{"formula": "HfAuN", "sg": "I4/mmm", "xc": "GGA-PBEsol", "theoretical band-gap energy [eV]": 0.0}
{"formula": "TiCoNiCu", "sg": "P4mm", "xc": "DFT-LDA", "theoretical band-gap energy [eV]": 0.0}
{"formula": "Al4CuCoRu2", "case": "(110)-oriented film, thickness ≈ 8 Å, Ni substituted for the outermost Al", "xc": "r²SCAN", "theoretical band-gap energy [eV]": 0.0}
{"formula": "tetragonal RhMo4V5", "sg": "P4/mmm", "case": "(110) surface plane, film 8.6 angstroms in thickness", "xc": "HSE12", "theoretical band-gap energy [eV]": 0.0}
{"formula": "RbMgCrBr6", "sg": "P312", "case": "(11-20) surface, 13.3 Å film", "xc": "HSE", "theoretical band-gap energy [eV]": 2.5}
{"formula": "orthorhombic NiVGe", "sg": "Pnma", "case": "(110) surface plane, film 9.3 angstroms in thickness", "xc": "r²SCAN+rVV10", "theoretical band-gap energy [eV]": 0.0}
{"formula": "monoclinic PdIrSi2", "sg": "P21/m", "case": "(110) surface plane, film 8.8 angstroms in thickness", "xc": "HSE", "theoretical band-gap energy [eV]": 0.0}
{"formula": "Mg2Zn3SSe4", "sg": "Imm2", "case": "(100) surface, 8.0 Å film", "xc": "HISS", "theoretical band-gap energy [eV]": 3.6}
{"formula": "MgZnW2O8", "sg": "P2", "xc": "GGA-PBEsol", "theoretical band-gap energy [eV]": 3.1}
{"formula": "orthorhombic Cu2SiO3", "sg": "Cmc21", "xc": "GW (G0W0@PBEsol)", "theoretical band-gap energy [eV]": 2.8}
{"formula": "tetragonal Ni2CuTi5", "sg": "I4/mmm", "xc": "mBEEF", "theoretical band-gap energy [eV]": 0.0}
{"formula": "orthorhombic PdNbSi", "sg": "Pnma", "case": "(110) surface plane, film 4.9 angstroms in thickness", "xc": "r²SCAN", "theoretical band-gap energy [eV]": 0.0}
{"formula": "orthorhombic Zr2HfSc", "sg": "Pnma", "case": "(001) surface plane, film 6.4 angstroms in thickness", "xc": "HSE", "theoretical band-gap energy [eV]": 0.0}
{"formula": "Y4InGaO", "sg": "Pm", "xc": "r²SCAN", "theoretical band-gap energy [eV]": 0.0}
{"formula": "orthorhombic ordered Cs0.75Na0.25Te", "sg": "Immm", "xc": "PBEsol+D3", "theoretical band-gap energy [eV]": 0.2}
{"formula": "tetragonal Al3Ni2Ru4Ti2Si", "sg": "I4mm", "xc": "BEEF-vdW", "theoretical band-gap energy [eV]": 0.0}
{"formula": "orthorhombic lead(IV) oxide (PbO2)", "sg": "Pnnm", "case": "(100) surface plane, film 12.5 angstroms in thickness", "xc": "HSE", "theoretical band-gap energy [eV]": 0.9, "experiment": "bulk PbO2 (β, P42/mnm): optical gap = 1.7 eV"}
{"formula": "rhombohedral cadmium(II) chloride (CdCl2)", "sg": "R-3m", "case": "2D sheet, 1 monolayer", "xc": "DFT-LDA", "theoretical band-gap energy [eV]": 3.7, "experiment": "bulk CdCl2 (R-3m): band gap = 6.4 eV (single crystal, near-normal-incidence reflectance)"}
{"formula": "orthorhombic cadmium diarsenide (CdAs2)", "sg": "Pna21", "xc": "HISS", "theoretical band-gap energy [eV]": 1.9, "experiment": "CdAs2 (tetragonal, I4122): band gap = 1.0 eV"}
{"formula": "monoclinic BiCd2Tl6Sb", "sg": "Pm", "xc": "GGA-PBEsol", "theoretical band-gap energy [eV]": 0.0}
{"formula": "orthorhombic BiCu3S4", "sg": "Pmn21", "case": "(110) surface plane, film 9.9 angstroms in thickness", "xc": "HSE", "theoretical band-gap energy [eV]": 0.0}
{"formula": "ZrV2Te6", "sg": "C2/m", "xc": "DFT-LDA", "theoretical band-gap energy [eV]": 0.0}
{"formula": "orthorhombic IrTaSi", "sg": "Pnma", "case": "(001) surface plane, film 3.6 angstroms in thickness", "xc": "r²SCAN", "theoretical band-gap energy [eV]": 0.0}
{"formula": "hexagonal Fe6MnGe6", "sg": "P6/mmm", "case": "(10-11) surface plane, film 3.8 angstroms in thickness", "xc": "PBEsol+DMFT", "theoretical band-gap energy [eV]": 0.0}
{"formula": "orthorhombic SnPd3La", "sg": "Imma", "xc": "HSE", "theoretical band-gap energy [eV]": 0.0}
{"formula": "SnInPd2Sr", "case": "(100)-oriented film, around 9 Å in thickness, indices relative to the ordered structure's axes, outermost Sn exchanged for Si", "xc": "HSE", "theoretical band-gap energy [eV]": 0.0}
{"formula": "tetragonal PdIr8", "sg": "I4/mmm", "case": "(001) surface plane, film 3.8 angstroms in thickness", "xc": "BEEF-vdW", "theoretical band-gap energy [eV]": 0.0}
{"formula": "Mn3N2", "case": "(101) film, about 11 Å thick, with Fe for the outermost Mn", "xc": "HSE03", "theoretical band-gap energy [eV]": 0.0}
{"formula": "Pd2AuSn4", "sg": "R-3m", "case": "(10-11) surface, 7.5 Å film", "xc": "HSE", "theoretical band-gap energy [eV]": 0.0}
{"formula": "InAlGa3Sb5", "sg": "Cm", "xc": "MGGAC", "theoretical band-gap energy [eV]": 1.3}
{"formula": "trigonal Co3Mn2Ge", "sg": "P-3m1", "xc": "HSE", "theoretical band-gap energy [eV]": 0.0}
{"formula": "tetragonal NiNb2", "sg": "I4/mcm", "case": "(100) surface plane, film 6.2 angstroms in thickness", "xc": "HSE", "theoretical band-gap energy [eV]": 0.0}